CH6F6N3P [R-3m, no. 166] by HSE06+D3 -> lattice parameter a 8.243 Å, lattice parameter c 16.08 Å, volumetric mass density 2.160 g/cm3, mean nearest-neighbour distance 1.274 Å [expt.: a = 8.294, c = 17.031 Å (diffraction)]
FrAgSnCl2F4 [C2, no. 5], biaxial ε∥ = +0.8%, (001) plane by r2SCAN+rVV10 -> calculated VBM–CBM gap 2.98 eV
ZrTaV4 [Pmma, no. 51] by DFT (PBEsol) -> calculated VBM–CBM gap 0.00 eV
Y6ScInN8 [P2/m, no. 10], -0.8% uniaxial strain parallel to [100] by PET-OMat-S (machine-learned potential) -> average volume per atom 14.1 Å3/atom